DFT results

| formula | symmetry | measured | functional | remark | result |
|---|---|---|---|---|---|
| Sr2ScO3Cl | P4/nmm, tetragonal | - | DFT-r2SCAN | - | optical permittivity ε_opt 3.57; ionic part of the relative permittivity 22.3; refractive index (RI) 1.89; Δn 0.010; normal-incidence reflectance below the band gap 0.095; electronic polarizability αe 12.9 Å³ per formula unit |
| lithium hexafluorobismuthate | R-3, rhombohedral | - | DFT-HSE06 | - | optical permittivity ε_opt 2.24; refractive index (RI) 1.50; Δn 0.001; normal-incidence reflectance below the band gap 0.040; electronic polarizability αe 7.39 Å³ per formula unit |
| MnIn3O6 (manganese indium oxide) | R-3, rhombohedral | - | r2SCAN+U and HSE06 | - | optical permittivity ε_opt 4.73; ionic part of the relative permittivity 7.72; refractive index (RI) 2.18; Δn 0.006; normal-incidence reflectance below the band gap 0.137; electronic polarizability αe 16.5 Å³ per formula unit |
| CaMgSi2P4 | I-4, tetragonal | - | DFT-HSE06 | - | optical permittivity ε_opt 8.17; refractive index (RI) 2.86; Δn 0.078; normal-incidence reflectance below the band gap 0.232; electronic polarizability αe 28.6 Å³ per formula unit |
| As2Te3O11 | P-1 | - | DFT-HSE06 | - | optical permittivity ε_opt 3.79; refractive index (RI) 1.95; Δn 0.327; normal-incidence reflectance below the band gap 0.103; electronic polarizability αe 26.7 Å³ per formula unit |
| Ca6N2Te3 | R-3c, rhombohedral | - | r2SCAN and r2SCAN+rVV10 | - | optical permittivity ε_opt 6.00; ionic part of the relative permittivity 7.82; refractive index (RI) 2.45; Δn 0.047; normal-incidence reflectance below the band gap 0.177; electronic polarizability αe 40.3 Å³ per formula unit |
| YAG (yttrium aluminium garnet) | Ia-3d, cubic | electronic permittivity 3.5 (garnet), refractive index 1.81 (garnet, at 1064 nm) | DFT-HSE06 | - | optical permittivity ε_opt 3.30; refractive index (RI) 1.82; Δn 0.000; normal-incidence reflectance below the band gap 0.084; electronic polarizability αe 22.4 Å³ per formula unit |
| Cs2Li2TiO4 (cesium lithium titanium oxide) | P-1, triclinic | - | DFT-r2SCAN | - | optical permittivity ε_opt 3.13; ionic part of the relative permittivity 6.58; refractive index (RI) 1.77; Δn 0.027; normal-incidence reflectance below the band gap 0.077; electronic polarizability αe 15.2 Å³ per formula unit |
| Bi2AuF12 (bismuth gold fluoride) | P-1, triclinic | - | DFT-HSE06 | - | optical permittivity ε_opt 2.80; refractive index (RI) 1.67; Δn 0.090; normal-incidence reflectance below the band gap 0.064; electronic polarizability αe 19.4 Å³ per formula unit |
| calcium zirconium hexafluoride | Cmme, orthorhombic | - | DFT-r2SCAN | has imaginary modes | optical permittivity ε_opt 2.42; refractive index (RI) 1.56; Δn 0.005; normal-incidence reflectance below the band gap 0.047; electronic polarizability αe 7.85 Å³ per formula unit; highest polar LO phonon frequency 645 cm^-1 |
| SrLaSbTe | R3m, rhombohedral | - | DFT-HSE06 | - | optical permittivity ε_opt 8.81; refractive index (RI) 2.97; Δn 0.208; normal-incidence reflectance below the band gap 0.246; electronic polarizability αe 25.0 Å³ per formula unit |
| PbFCl-type strontium chloride fluoride | - | electronic permittivity 2.645 (along c), refractive index 1.651 (tetragonal, at 589 nm, in the basal plane) | DFT-r2SCAN | - | optical permittivity ε_opt 2.76; ionic part of the relative permittivity 5.37; refractive index (RI) 1.66; Δn 0.017; normal-incidence reflectance below the band gap 0.062; electronic polarizability αe 5.24 Å³ per formula unit |